formula	symmetry	case	method	result	measured
WVN₂	Imm2, #44	-2% equibiaxial strain in (010)	DFT (PBEsol)	a-axis length 2.746 Å; lattice parameter b 5.524 Å; c 4.736 Å; ρ 12.15 g/cm³; average distance from each atom to its closest neighbor 2.097 Å; shortest N–X distance (X in the first shell) 2.096 Å	-
Ge₂Si	P3m1, #156	+3% equibiaxial strain in (0001)	DFT (PBEsol)	a-axis length 4.078 Å; c 9.575 Å; ρ 4.174 g/cm³; average distance from each atom to its closest neighbor 2.431 Å; shortest Si–X distance (X in the first shell) 2.408 Å; maximum first-shell bond length around silicon 2.470 Å	-
GaAlSb2	P-4m2	+3% uniaxial strain along [110]	DFT (PBE)	a-axis length 4.449 Å; c 6.155 Å; ρ 4.640 g/cm³; average distance from each atom to its closest neighbor 2.704 Å; shortest Ga–X distance (X in the first shell) 2.706 Å; maximum first-shell bond length around gallium 2.706 Å	-
Pt₃Ir₅Mo₇W	Pm, #6	uniaxially strained by +1% along [001]	DFT (PBEsol)	a-axis length 6.545 Å; lattice parameter b 2.731 Å; c 13.26 Å; ρ 16.90 g/cm³; average distance from each atom to its closest neighbor 2.696 Å; shortest Mo–X distance (X in the first shell) 2.658 Å	-
L12 MnNi₃	Pm-3m, #221	-	DFT (PBEsol)	a-axis length 3.504 Å; ρ 8.913 g/cm³; average distance from each atom to its closest neighbor 2.478 Å; shortest Ni–X distance (X in the first shell) 2.478 Å; maximum first-shell bond length around nickel 2.478 Å	a = 3.58 Å (cP4)
IrO2	P42/mnm	-	DFT (PBE)	a-axis length 4.540 Å; c 3.189 Å; ρ 11.33 g/cm³; average distance from each atom to its closest neighbor 1.981 Å; shortest Ir–X distance (X in the first shell) 1.981 Å; maximum first-shell bond length around iridium 2.014 Å	a = 4.49, c = 3.14 Å (rutile), density = 11.66 g/cm³ (tetragonal)
SrLi₄N₂	I4₁/amd, #141	-	DFT (PBEsol)	a-axis length 3.783 Å; c 26.68 Å; ρ 2.495 g/cm³; average distance from each atom to its closest neighbor 2.054 Å	a = 3.822, c = 27.042 Å
Ti6Fe7Ga16	I4/mmm	-	DFT (PBE)	a-axis length 8.503 Å; c 11.78 Å	-
V	Im-3m	at 1.5 GPa	DFT (PBEsol)	a-axis length 2.951 Å; ρ 6.581 g/cm³; average distance from each atom to its closest neighbor 2.556 Å; shortest V–X distance (X in the first shell) 2.556 Å; maximum first-shell bond length around vanadium 2.556 Å; ΔV/V0 -0.741 %	V (Im-3m) at ambient pressure: a = 3.024 Å (298 K, X-ray diffraction); V (bcc, Im-3m) at ambient pressure: density = 6.11 g/cm³
wurtzite SiGe	P63mc	+1.2% biaxial strain in the (11-20) plane	DFT (PBEsol)	a-axis length 3.943 Å; c 6.540 Å; ρ 3.831 g/cm³; average distance from each atom to its closest neighbor 2.410 Å; shortest Ge–X distance (X in the first shell) 2.410 Å; maximum first-shell bond length around germanium 2.441 Å	-
scandium(III) oxide	R-3c, #167	pressure: 2 GPa	DFT (PBEsol)	a-axis length 5.308 Å; c 14.08 Å; ρ 4.000 g/cm³; average distance from each atom to its closest neighbor 2.053 Å; avg. NN distance at the Sc site (6 neighbors) 2.116 Å	Sc2O3 (Ia-3) at ambient pressure: density = 3.88 g/cm³
Sr3Ti2ZrO9	P4/mmm	at 4 GPa	DFT (PBE)	a-axis length 4.004 Å; c 11.92 Å; ρ 5.161 g/cm³; average distance from each atom to its closest neighbor 2.127 Å; shortest Ti–X distance (X in the first shell) 1.915 Å; maximum first-shell bond length around titanium 2.002 Å	-
TaBaTe₃	P6₃/mmc, #194	pressure: 1.5 GPa	DFT (PBEsol)	a-axis length 7.566 Å; c 6.033 Å; ρ 7.784 g/cm³; average distance from each atom to its closest neighbor 2.957 Å; shortest Ba–X distance (X in the first shell) 3.633 Å; maximum first-shell bond length around barium 3.787 Å	-
hexagonal FeGe	P6/mmm	no spin	DFT (PBE)	a-axis length 5.004 Å; c 3.927 Å; ρ 7.516 g/cm³; average distance from each atom to its closest neighbor 2.448 Å	FeGe (P6/mmm): a = 5.002, c = 4.055 Å
FeRbTe₂	C2/c, #15	-1.5% equibiaxial strain in (100)	DFT (PBE)	a-axis length 8.162 Å; lattice parameter b 12.82 Å; c 5.892 Å; ρ 4.593 g/cm³; average distance from each atom to its closest neighbor 2.839 Å; shortest Rb–X distance (X in the first shell) 3.743 Å	-
GaCuPCl	I2₁2₁2₁, #24	-1.5% equibiaxial strain in (001)	DFT (PBE)	a-axis length 5.564 Å; lattice parameter b 5.702 Å; c 10.83 Å; ρ 3.859 g/cm³; average distance from each atom to its closest neighbor 2.320 Å; shortest P–X distance (X in the first shell) 2.213 Å	-
InGaMgO4	R3m	-	DFT (PBEsol)	a-axis length 3.345 Å; c 25.30 Å; ρ 5.542 g/cm³; average distance from each atom to its closest neighbor 1.988 Å; shortest In–X distance (X in the first shell) 2.191 Å; maximum first-shell bond length around indium 2.215 Å	-
Co2PI	P-6m2	-	DFT (PBE)	a-axis length 3.389 Å; c 6.421 Å; ρ 7.167 g/cm³; average distance from each atom to its closest neighbor 2.419 Å; shortest P–X distance (X in the first shell) 2.285 Å; maximum first-shell bond length around phosphorus 2.285 Å	-
ReSTe	P-6m2, #187	pressure: 4 GPa	PBE+D3(BJ)	a-axis length 3.250 Å; c 12.33 Å; ρ 10.19 g/cm³; average distance from each atom to its closest neighbor 2.544 Å; shortest Re–X distance (X in the first shell) 2.388 Å; maximum first-shell bond length around rhenium 2.699 Å	-
SnPbSTe	P4/mmm, #123	pressure: 1.5 GPa	DFT (PBE)	a-axis length 4.391 Å; c 6.163 Å; ρ 6.785 g/cm³; average distance from each atom to its closest neighbor 3.081 Å; avg. NN distance at the Pb site (6 neighbors) 3.097 Å	-
BiCsSeTe	Pmm2, #25	-	DFT (PBE)	a-axis length 4.807 Å; lattice parameter b 4.879 Å; c 8.798 Å; ρ 4.414 g/cm³; average distance from each atom to its closest neighbor 3.071 Å	-
MoNi₅O₈	C2/m, #12	-	PBE+U	a-axis length 19.48 Å; lattice parameter b 6.057 Å; c 5.194 Å; lattice angle β of the conventional cell 99.60 °	-
AuIn2Sn2Sb	R3m	-	r2SCAN meta-GGA	a-axis length 4.521 Å; c 28.18 Å; ρ 7.846 g/cm³; average distance from each atom to its closest neighbor 2.895 Å; shortest Sn–X distance (X in the first shell) 2.790 Å; maximum first-shell bond length around tin 3.342 Å	-
PtSn₂S₄Se₂	P-3m1, #164	-	rev-vdW-DF2	a-axis length 3.704 Å; c 16.86 Å; ρ 5.959 g/cm³; average distance from each atom to its closest neighbor 2.568 Å	-